DFT-PBE gives scandium tantalate [P-4m2] (remark: doubtful) an average electron effective mass of 0.69 m_e.

Experiment gives Cu (Fm-3m) a density of 8.96 g/cm³ (fc cubic, 293 K) and a = 3.615 Å (ccp). DFT-PBE predicts that copper [Fm-3m] has a density of 8.747 g/cc, an average nearest-neighbor distance of 2.574 Å, a lattice parameter a of 3.641 Å and a ⟨d⟩ from the Cu site to its 12 NNs of 2.574 Å.

vdW-DF-C09 gives AlAg6Sb [Pmm2] (+2% uniaxial strain along [010], other dimensions held) a mean density of states in a window of roughly ±0.2 eV centred on E_F of 0.284 states/eV per atom.

DFT-r2SCAN predicts that Ge3Si3N8 [P-6] (remark: doubtful) has a hole eff. mass (directional harmonic avg.) of 4.451 m_e.

SevenNet-0 (machine-learned potential) gives RuPtGeSi [Pmn21] an atomic volume of 15.2 Å^3/atom.

PBE+D3(BJ) gives ReTiS3Se [P3m1] (on the lattice of WReS3Se) a net magnetization of 0.09 μB per atom.

PBE+U gives MnHgBa3O6 [R-3c] a heat of formation of -2.36 eV per atom.

CHGNet 0.3.0 (machine-learned potential) predicts that fluorite-type PtSn2 [Fm-3m] has a bulk modulus K of 94 GPa.

PET-MAD-S 1.6 (machine-learned potential) gives MoWTaP3 [Amm2] (-1.2% uniaxial strain along [100]) an E_strained − E_unstrained of 2.377 meV/atom and an axial stress under uniaxial loading (tensile positive) of -4.147 GPa.

r2SCAN+rVV10 gives MoW2TaS8 [Pmm2] (-2% uniaxial strain along [100]) a longest W bond length in the first coordination shell of 2.424 Å and a mean lateral strain ε_lat of 0.368 %.

DFT-r2SCAN gives Fe2BiTiO6 [R3] a mean density of states in a window of roughly ±0.2 eV centred on E_F of 0.700 states/eV per atom and a largest on-site spin moment of 3.787 μB.

Experiment gives HfB2 (P6/mmm) a volume of 9.90 Å³/atom (diffraction). DFT-r2SCAN gives AlB2-type hafnium diboride [P6/mmm] an atomic volume of 9.9 Å^3/atom.

CHGNet 0.3.0 (machine-learned potential) predicts that ScGa2InN4 [P3m1] (+0.5% uniaxial strain along [0001]) has an E_strained − E_unstrained of 0.154 meV/atom and an axial stress under uniaxial loading (tensile positive) of 0.677 GPa.

AM05 gives Ni6BSi2 [P-62m] (+2.25% shear strain between [1-100] and [11-20]) a mean density of states in a window of roughly ±0.2 eV centred on E_F of 0.445 states/eV per atom.

DFT-PBEsol gives TiPbO2Te [P4mm] an average electron effective mass of 0.57 m_e.

DFT (LDA) gives Ga2In6Te7S [Amm2] (at 3 GPa) an atomic volume of 25.7 Å^3/atom.

DFT-PBE predicts that cesium titanium trichloride [P63/mmc] (-1.5% biaxial strain in the (0001) plane) has a mean density of states in a window of roughly ±0.2 eV centred on E_F of 0.548 states/eV per atom, a spin polarization around the Fermi energy of 87.77 %, an E_strained − E_unstrained of 1.710 meV/atom and a mean in-plane stress σ_∥ (positive = tensile) of -0.456 GPa.

DFT-PBE predicts that TaSrP2I [Ima2] (remark: doubtful: it includes the strain energy of another functional's geometry) has a heat of formation of -0.73 eV per atom.

DFT-PBE predicts that Sn2SbAuS5 [P3m1] (remark: doubtful) has a c of 16.15 Å.

GFN1-xTB (tight binding) predicts that Nb2S3Se [P3m1] (at 1.5 GPa) has a mean density of states in a window of roughly ±0.2 eV centred on E_F of 1.452 states/eV per atom.

DFT-PBE predicts that chalcopyrite cadmium silicon arsenide (+1.5% biaxial strain in the (001) plane) has a lowest Γ-point phonon frequency excluding acoustic modes (imaginary reported as negative) of 46.15 cm-1.

DFT-PBE predicts that ZnGeO3 [C2/c] (+3.6% uniaxial strain along [001], other dimensions held) (remark: doubtful) has a hole eff. mass (directional harmonic avg.) of 4.942 m_e.

DFT-r2SCAN predicts that HgCd2F6 [P-3m1] (-1.5% biaxial strain in the (0001) plane) has a lattice parameter a of 3.799 Å, a c of 9.670 Å, a density of 7.411 g/cc, an average nearest-neighbor distance of 2.342 Å, a shortest Cd–neighbor distance in the first coordination shell of 2.329 Å and a longest Cd bond length in the first coordination shell of 2.377 Å.

PBE+U gives EuY2Ni9Ga6 [P6/mmm] an atomic volume of 15.3 Å^3/atom.

DFT-r2SCAN predicts that GeC2O6 [C222] (remark: doubtful: it includes the strain energy of another functional's geometry) has a heat of formation of -0.98 eV per atom.

DFT-PBE gives Sn2Ir3Mn3 [P4mm] a calculated energy gap of 0.00 eV.

MACE-MPA-0 (machine-learned potential) gives MoRuGe2Si2 [Amm2] a bulk modulus K of 158 GPa.

DFT-PBEsol predicts that tin monosulfide [Pnma] (+3% biaxial strain in the (100) plane, other dimensions held) has an E_strained − E_unstrained of 12.13 meV/atom and a mean in-plane stress σ_∥ (positive = tensile) of 2.595 GPa.

DFT-PBEsol gives GaAlSb2 [Pmc21] a heat of formation of -0.10 eV per atom.

WC predicts that WTaCN [P3m1] (remark: doubtful: it includes the strain energy of another functional's geometry) has a heat of formation of -0.65 eV per atom.

DFT-PBE predicts that SnGeSi2O8 [C2] (-1.2% biaxial strain in the (100) plane) has a lattice parameter a of 7.327 Å, a b-axis lattice constant of 7.179 Å, a c of 7.269 Å, a density of 3.261 g/cc, an average nearest-neighbor distance of 1.674 Å and a shortest Si–neighbor distance in the first coordination shell of 1.636 Å.

DFT-PBEsol gives Nb5Hf3N8 [Pmm2] a heat of formation of -1.50 eV per atom.